DFT results

NaNGeO in R3m, #160 was studied in HSE06@PBE, where its theoretical band gap Eg equals 1.5 eV.
marcasite-type FeSe2 in Pnnm (+2% uniaxial strain along [001]) was studied in DFT (LDA), where its ΔE vs. the undeformed cell equals 4.272 meV/atom and its uniaxial stress σ (positive in tension) equals 4.562 GPa.
ZnO (+2.25% uniaxial strain along [0001], other dimensions held) was studied in WC, where its theoretical lowest direct bandgap equals 0.836 eV. Measurements on unstrained ZnO (adamantine, P63mc) find a band gap of 3.3 eV (300 K).
Within DFT-PBEsol, BeZnS2 in P-4m2, #115 (-1.2% uniaxial strain along [100]) is found to have an orientationally averaged effective hole mass (harmonic average) of 0.430 m_0, a ΔE vs. the undeformed cell of 0.988 meV/atom and a uniaxial stress σ (positive in tension) of -1.523 GPa.
Pd2CuSb in P3m1, #156 was studied in PET-OMat-S (machine-learned potential), where its Hill shear modulus equals 23.02 GPa, its E_VRH equals 64.10 GPa, its elastic modulus C11 equals 104.4 GPa, its elastic modulus C12 equals 84.81 GPa, its elastic modulus C13 equals 95.98 GPa and its elastic modulus C33 equals 176.3 GPa.
Within DFT-r2SCAN, ordered Sc0.5Al0.5N in R3m, #160 is found to have a theoretical band gap Eg of 3.5 eV.
Li2SiN2 in I4/mmm, #139 (on the lattice of Li2CN2) was studied in GW (G0W0 from PBE), where its theoretical lowest direct bandgap equals 2.899 eV.
AlVC2 in R-3m, #166 was studied in DFT-r2SCAN, where its (ρλ)_ab equals 12.91 10⁻¹⁶ Ω m² and its ρ0 × λ (∥ c) equals 17.60 10⁻¹⁶ Ω m².
Within DFT-PBE, GaAl2PSb2 in Cm, #8 is found to have a theoretical band gap Eg of 0.7 eV.
Within DFT-PBEsol, YScInN3 in P3m1 is found to have a unit-cell parameter a of 3.322 Å, a c-axis lattice parameter of 7.950 Å, a volumetric mass density of 6.353 g cm⁻³ and a mean NN distance of 2.306 Å.
AlAs was studied in LAK, where its cell volume per atom equals 24 Å^3/atom. When it is measured, the volume is 22.67 Å³/atom (diffraction).
Within DFT-PBEsol, B2AsN in P-4m2, #115 is found to have a volumetric mass density of 4.848 g cm⁻³, a mean NN distance of 1.773 Å, an avg. distance from N to its 4 NNs of 1.704 Å and an avg. distance from As to its 4 NNs of 1.981 Å.
hcp Y in P63/mmc was studied in DFT-r2SCAN, where its electrical resistivity at 300 K equals 61 micro-ohm cm. Experimentally, it has a resistivity of 59.6 μΩ cm (polycrystal, 295 K, handbook value).
Within DFT-PBE, AlB2N2P in I-4m2, #119 is found to have a theoretical band gap Eg of 1.0 eV.
CuPt-ordered InAlP2 in R3m was studied in HSE06@PBE, where its theoretical lowest direct bandgap equals 2.387 eV. As measured, In0.5Al0.5P (zincblende random alloy, F-43m) has a smallest direct gap of 2.6 eV (film, low-temperature optical absorption).
LuH2 in Fm-3m, #225 (on the lattice of LaH2) was studied in DFT-PBE, where its density of electronic states g(E) within roughly 0.2 eV on either side of the Fermi level equals 0.255 states/eV per atom, its Fermi-surface average of vF equals 6.163 10⁵ m/s, its Hill shear modulus equals 21.93 GPa, its E_VRH equals 44.83 GPa, its elastic modulus C11 equals 52.38 GPa and its elastic modulus C12 equals -2.74 GPa.